First-principles data

Crystal	Symmetry	System	Functional	Remark	Result	observed
Al1 B2 In1 N4	I4̄2m, No. 121	-	B1WC	-	calculated band gap 4.13 eV	-
O4 Ta1 Y1	Cmc2₁, No. 36	-	DFT (PBEsol)	-	transverse speed of sound in a polycrystal 3.180 km/s; elastic Debye temperature 445.3 K	-
Al3 Ti2 W1	Amm2, No. 38	+2.4% uniaxial deformation along [001]	DFT-LDA	-	density of states within about 0.2 eV of the Fermi level 0.730 states/eV per atom	-
Al2 Tl1 Zr1	P4/mmm, No. 123	-	HSE06 hybrid DFT	-	lowest optical phonon at the zone centre (negative if imaginary) 93.24 cm⁻¹	-
C₁₀H₄As₂S₂	P2₁/c, No. 14	-	r2SCAN+D3(BJ)	-	volume 15.0 Å³/atom	-
Ga4 Ti3	Immm, No. 71	+1% uniaxial deformation along [100]	r2SCAN meta-GGA	-	longest distance from Ga to its first shell of neighbours 3.101 Å; mean transverse strain -0.261 %	-
Bi5 In1 Ta3	P6/mmm, No. 191	keeping the InTi₃Bi₅ lattice	HSE06 hybrid DFT	doubtful	density of states within about 0.2 eV of the Fermi level 0.423 states/eV per atom	-
V5ReRu4	P4/mmm	-	r2SCAN meta-GGA	-	density of states within about 0.2 eV of the Fermi level 1.340 states/eV per atom; shear modulus (Hill average) 106.3 GPa; Young's modulus (Hill average) 282.6 GPa; elastic constant C11 408.9 GPa; elastic constant C12 213.3 GPa; elastic constant C13 208.7 GPa	-
Hg1 Pb4 Se5	R3̄m, No. 166	-	r2SCAN meta-GGA	-	hole mass (harmonic mean over directions) 0.345 m_e	-
CdAuGa	Pnma	-	SevenNet-l3i5 (machine-learned potential)	-	shear modulus (Hill average) 5.45 GPa; Young's modulus (Hill average) 15.92 GPa; Poisson's ratio (Hill average) 0.461; longitudinal speed of sound in a polycrystal 2.677 km/s; transverse speed of sound in a polycrystal 0.720 km/s; elastic Debye temperature 90.15 K	-
Cr1 Mn1 O8 Sb2	Cmmm, No. 65	-	DFT (PBEsol)	-	volume 10.9 Å³/atom	-
Mo1 Nb2 Se6	C2/m, No. 12	-	r2SCAN+D3(BJ)	-	formation energy -0.84 eV/atom	-
Pd2 Ta3	I4/mmm, No. 139	-3% biaxial strain parallel to (100)	v2-sregTM	-	density of states within about 0.2 eV of the Fermi level 0.741 states/eV per atom	-
Co4 Ir1 Ni2	R3m, No. 160	-1% biaxial strain parallel to (0001)	PBEsol+DMFT	-	largest lasting moment of a d shell in the paramagnet 0.948 μB; largest instantaneous moment of a d shell 1.667 μB; mass enhancement of the quasiparticles 2.276	-
Al2 Au1 Cu1 Te4	I4̄, No. 82	2 GPa	PBE0	-	calculated smallest direct gap 2.535 eV	-
Co3Ni	Pmmn	-	SevenNet-l3i5 (machine-learned potential)	-	bulk modulus 147 GPa	-
As1 Cs1 K2 O4	I4̄2m, No. 121	+0.5% uniaxial deformation along [110]	DFT (PBEsol)	-	mean electron effective mass 0.43 m_e	-
O8 Sr1 Ti1 V2	P3̄m1, No. 164	-	r2SCAN meta-GGA	-	formation energy -2.98 eV/atom	-
Al2 La2 N2 Pd1 Pt1	P2₁/m, No. 11	keeping the La₂PdPtGa₂N₂ lattice	r2SCAN meta-GGA	-	mean distance to the nearest neighbour 2.160 Å; mean distance from the Al site to its first shell of neighbours 1.879 Å	-
Mg4 S1 Sn2 Te5	P3m1, No. 156	-	DFT (PBEsol)	-	volume 26.3 Å³/atom	-
Al5 Co3 Ge1 Mn3	Cmm2, No. 35	-	r2SCAN meta-GGA	-	volume 12.5 Å³/atom	-
C7H5NO5	P-1	-1.5% biaxial strain in the (001) plane	HSE06+D3	-	calculated band gap 3.55 eV	-
Cu2ZnSiS4	Pmn21	+3% uniaxial strain along [010]	r2SCAN meta-GGA	-	lattice constant a 7.223 Å; lattice constant b 6.602 Å; lattice constant c 6.080 Å; density 3.995 g/cm³; mean distance to the nearest neighbour 2.206 Å; shortest distance from Si to its first shell of neighbours 2.145 Å	Cu2ZnSiS4 (Pmn21): a = 7.437, b = 6.4, c = 6.139 Å (single crystal, 296 K, single-crystal X-ray diffraction, on the paper's own axes); unstrained Cu2ZnSiS4 (orthorhombic, Pmn21): density = 3.964 g/cm³ (calculated from X-ray cell)
Nb1 O11 Pb1 Ta1 V2	R3m, No. 160	+2% (0001) biaxial strain, out-of-plane dimension fixed	r2SCAN meta-GGA	-	mean distance to the nearest neighbour 1.811 Å; shortest distance from Ta to its first shell of neighbours 1.961 Å; longest distance from Ta to its first shell of neighbours 2.006 Å	-